First-principles data

B2 GaRu, +0.75% biaxial strain in the (001) plane / TM / average volume per atom: 13.6 Å3/atom; vs experimental value: unstrained GaRu (Pm-3m): volume = 13.64 Å³/atom (diffraction)
Ti3Sn (space group Cmcm), at 4 GPa / HISS / average volume per atom: 17.0 Å3/atom
Ru3RhCo6 (space group P3m1), +4.5% uniaxial strain along [1-100] / DFT-PBEsol / average volume per atom: 12.0 Å3/atom
MnNiPt$_{6}$ (space group I4/mmm) / MACE-MPA-0 (machine-learned potential) / average volume per atom: 14.9 Å3/atom
Ca$_{2}$In (space group Cmcm) / PET-OMat-S (machine-learned potential) (remark: doubtful: the cell's symmetry or starting geometry may have kept it from a lower structure) / average volume per atom: 33.4 Å3/atom; vs experimental value: Ca2In (Pnma): volume = 32.53 Å³/atom (diffraction)
Pb$_{4}$SSe$_{3}$ (space group R-3m) / MS-PBEl / average volume per atom: 28.9 Å3/atom
O$_{6}$PdPtSe$_{2}$ (space group P-1) / rev-vdW-DF2 / average volume per atom: 15.2 Å3/atom
AlNNb$_{2}$ (space group P6$_{3}$/mmc), +2.4% biaxial strain in the (10-10) plane / MACE-MPA-0 (machine-learned potential) / average volume per atom: 14.4 Å3/atom
Ge$_{2}$MoSi$_{2}$Ti (space group F222) / optB88-vdW / average volume per atom: 15.2 Å3/atom
MnPdSeS3 (space group Cm), -0.8% uniaxial strain along [010] / r2SCAN+rVV10 / average volume per atom: 19.1 Å3/atom
Na3SeH (space group Pm-3m) / DFT (LDA) / average volume per atom: 17.3 Å3/atom
NbS (space group P-6m2), +2% biaxial strain in the (10-10) plane / r2SCAN+rVV10+SOC / average volume per atom: 15.9 Å3/atom; vs experimental value: unstrained NbS (P-6m2): volume = 15.55 Å³/atom (diffraction)
Pb2Hg3ZnS6 (space group P3m1) / DFT (r2SCAN) / average volume per atom: 27.8 Å3/atom
Pb4SnS5 (space group R-3m) / DFT (r2SCAN) / average volume per atom: 26.2 Å3/atom
BaNi$_{2}$Pd$_{3}$ (space group P6/mmm) / PET-OMat-S (machine-learned potential) / average volume per atom: 18.1 Å3/atom
Ga$_{4}$SSe$_{3}$ (space group P1), Cm order with 39% unlike pairs / PET-OMat-S+D3(BJ) (machine-learned potential) / average volume per atom: 23.7 Å3/atom
Ba2BiNbO6 (space group C2/m) / DFT (r2SCAN) / average volume per atom: 15.8 Å3/atom
NiAs-type ScTe (space group P6$_{3}$/mmc) / PET-OMat-S (machine-learned potential) / average volume per atom: 26.0 Å3/atom
CdFeIn$_{5}$ (space group Ama2) / optPBE-vdW / average volume per atom: 24.0 Å3/atom
Li$_{10}$P$_{2}$S$_{12}$Sn (space group P4$_{2}$mc) / DFT-PBEsol / average volume per atom: 19.2 Å3/atom
RbSe$_{4}$TlY$_{2}$ (space group P-6m2) / DFT (r2SCAN) / average volume per atom: 29.9 Å3/atom
AlBiLa$_{2}$O$_{6}$ (space group I4/m) / SCAN+rVV10 / average volume per atom: 13.5 Å3/atom
Zn4SSe3 (space group Pmn21) / Stillinger-Weber (force field) / average volume per atom: 22.1 Å3/atom
Co$_{4}$CuPt$_{3}$ (space group Cm) / DFT-PBEsol / average volume per atom: 12.5 Å3/atom